- GePb₃C₃Sn (Amm2): HISS frequency of the lowest Γ-point optical mode (negative values denote imaginary frequencies) 28.62 1/cm
- BaPdAlIn (R3m): HSE06 density of states within about 0.2 eV of the Fermi energy 0.651 states/eV per atom, ⟨vF⟩ 4.565 10⁵ m/s
- InZn₃YO₆ (R3m): PBEsol volume 13.2 Å³ per atom
- GaCoGe (F4̄3m): r2SCAN density of states within about 0.2 eV of the Fermi energy 0.612 states/eV per atom, ⟨vF⟩ 6.235 10⁵ m/s
- Sn₂SrCs₂Se₄ (C2/m): optB88-vdW compression modulus 21 GPa
- Ca2PdSe (R-3m): MACE-MPA-0 (machine-learned potential) frequency of the lowest Γ-point optical mode (negative values denote imaginary frequencies) 85.48 1/cm
- Zn₄Mg₃S₅Se₂ (R3m): mBJ electron band mass 0.29 m_0
- AgBaP (P6₃/mmc): HSE06 volume 26.1 Å³ per atom; vs experimental value: volume = 25.76 Å³/atom (diffraction)
- zinc-blende HgTe, under uniaxial strain of -1.5% in the [110] direction: PET-MAD-S 1.6 (machine-learned potential) volume 35.4 Å³ per atom; vs experimental value: unstrained HgTe (F-43m): volume = 33.70 Å³/atom (diffraction)
- Y₆P₃TeS₂ (C2/m), applied [100]–[010] shear of +1.12%: PBEsol frequency of the lowest Γ-point optical mode (negative values denote imaginary frequencies) 93.65 1/cm
- In₂PtPd (Fm3̄m): HSE12s calculated electronic band gap 0.00 eV
- Al₂BAs₃ (P3m1): r2SCAN (remark: without LO-TO splitting) maximum zone-center phonon frequency (no LO-TO splitting) 635 1/cm
- BeCa₃N₂O (P4/mmm): MACE-MPA-0+D3(BJ) (machine-learned potential) compression modulus 102 GPa
- GaTi₃ (Pmmn): LDA density of states within about 0.2 eV of the Fermi energy 0.934 states/eV per atom
- CaRb₂Cl₄ (I4/mmm): LDA+U calculated electronic band gap 4.50 eV
- Cu₂BaS₂ (I4₁/amd): PBEsol volume 24.0 Å³ per atom; vs experimental value: Cu2BaS2 (Pnma): volume = 19.51 Å³/atom (diffraction)
- Zn₂SnCs₂Te₄ (C2/m): LDA (remark: doubtful) electron band mass 0.34 m_0
- Al₂In₅P₇ (R3m): PET-OMat-S (machine-learned potential) arithmetic mean of the Voigt and Reuss shear moduli 34.61 GPa, Young's modulus (Voigt–Reuss–Hill average) 88.06 GPa, C11 116.1 GPa, C12 41.67 GPa, C13 33.66 GPa, C33 129.0 GPa
- Ti₂TaSiC₄ (P3m1): r2SCAN+SOC density of states within about 0.2 eV of the Fermi energy 0.267 states/eV per atom
- Zn₅Au (P6̄2m), under 7.5 GPa: HSE06 density of states within about 0.2 eV of the Fermi energy 0.134 states/eV per atom
- RhGe₂ (Pnnm): r2SCAN volume 16.9 Å³ per atom
- CdSrBaB₂O₆ (Cm): SCAN electron band mass 0.46 m_0
- PdSrAs (P6₃/mmc): LDA frequency of the lowest Γ-point optical mode (negative values denote imaginary frequencies) 64.88 1/cm
- L10 MnIr, under uniaxial strain of +1.5% in the [001] direction: SevenNet-l3i5 (machine-learned potential) volume 13.1 Å³ per atom; vs experimental value: unstrained MnIr (P4/mmm): volume = 13.53 Å³/atom (diffraction)